{"formula": "Be4Hg2Zn2Te5Se3", "sg": "Cm", "xc": "MACE-MPA-0+D3(BJ) (machine-learned potential)", "energy of formation [eV per atom]": -0.31}
{"formula": "Sc₂MoMn", "sg": "P4mm, no. 99", "xc": "HSE06", "remark": "doubtful: it includes the strain energy of another functional's geometry", "energy of formation [eV per atom]": 0.46}
{"formula": "ordered Hg₀.₂Zn₀.₁Cd₀.₇S₀.₄Se₀.₆", "sg": "Cm, no. 8", "xc": "PBEsol", "energy of formation [eV per atom]": -0.50}
{"formula": "Nb₅Se₄", "sg": "I4/m, no. 87", "xc": "HSE06", "remark": "doubtful: it includes the strain energy of another functional's geometry", "energy of formation [eV per atom]": -0.84}
{"formula": "IrRh5Co8", "sg": "C2", "xc": "r2SCAN", "remark": "doubtful", "energy of formation [eV per atom]": 0.03}
{"formula": "TiCuSb", "sg": "I4/mmm, no. 139", "xc": "PBEsol", "energy of formation [eV per atom]": -0.28}
{"formula": "FeGa₃", "sg": "P4₂/mnm, no. 136", "experimental value": "formation enthalpy -99.2 kJ/mol, or -0.257 eV/atom (powder, 298 K, direct synthesis calorimetry)", "xc": "SCAN+rVV10", "remark": "doubtful: it includes the strain energy of another functional's geometry", "energy of formation [eV per atom]": -0.19}
{"formula": "TiAl₂Cu₂", "sg": "R-3m, no. 166", "xc": "MACE-MPA-0 (machine-learned potential)", "energy of formation [eV per atom]": -0.17}
{"formula": "Ag4Sn2Se5", "sg": "R-3m", "xc": "PET-MAD-S 1.6 (machine-learned potential)", "energy of formation [eV per atom]": -0.17}
{"formula": "CdSnAsSb", "sg": "Cc, no. 9", "xc": "r2SCAN+D3(BJ)-ATM", "energy of formation [eV per atom]": -0.11}
{"formula": "Sc₄ZrN₄", "sg": "I4/m, no. 87", "xc": "HSE06", "remark": "doubtful: it includes the strain energy of another functional's geometry", "energy of formation [eV per atom]": -1.81}
{"formula": "BaPdP", "sg": "I41md", "xc": "r2SCAN+SOC", "remark": "doubtful: it includes the strain energy of another functional's geometry", "energy of formation [eV per atom]": -1.03}
{"formula": "Co4AgAl5", "sg": "P4/mmm", "xc": "LDA", "remark": "doubtful: it includes the strain energy of another functional's geometry", "energy of formation [eV per atom]": -0.52}
{"formula": "Mg₂Pd₃Sn", "sg": "P-3m1, no. 164", "xc": "PET-MAD-S 1.6 (machine-learned potential)", "energy of formation [eV per atom]": -0.69}
{"formula": "Ni2CuTe6", "sg": "C2/m", "xc": "r2SCAN+D3(BJ)", "energy of formation [eV per atom]": -0.16}
{"formula": "Pt₃Cu₂", "sg": "R-3m, no. 166", "xc": "N12", "remark": "doubtful: it includes the strain energy of another functional's geometry", "energy of formation [eV per atom]": -0.14}
{"formula": "ordered Mg₀.₇₅Hg₀.₂₅Te₀.₂₅Se₀.₇₅", "sg": "R3m, no. 160", "xc": "PBEsol", "energy of formation [eV per atom]": -0.86}
{"formula": "MnP-type IrSi", "experimental value": "formation enthalpy -133.89 kJ/mol", "xc": "SOGGA", "remark": "doubtful: it includes the strain energy of another functional's geometry", "energy of formation [eV per atom]": -0.77}
{"formula": "CaCdV₂O₇", "sg": "C2, no. 5", "xc": "LDA", "energy of formation [eV per atom]": -2.58}
{"formula": "Fe₆Co", "sg": "R-3, no. 148", "xc": "MACE-MPA-0 (machine-learned potential)", "energy of formation [eV per atom]": -0.01}
{"formula": "Ag4Hg2Ge2Te3SSe4", "sg": "P1", "xc": "PBEsol", "energy of formation [eV per atom]": -0.12}
{"formula": "MoPt₂", "sg": "Immm, no. 71", "xc": "r2SCAN", "energy of formation [eV per atom]": -0.39}
{"formula": "In₃Ti₂SnO₆", "sg": "C2/m, no. 12", "xc": "MACE-MPA-0 (machine-learned potential)", "energy of formation [eV per atom]": -1.49}
{"formula": "ordered K₀.₅Na₀.₅TaS₃", "sg": "Cm, no. 8", "xc": "LDA", "remark": "doubtful: it includes the strain energy of another functional's geometry", "energy of formation [eV per atom]": -1.13}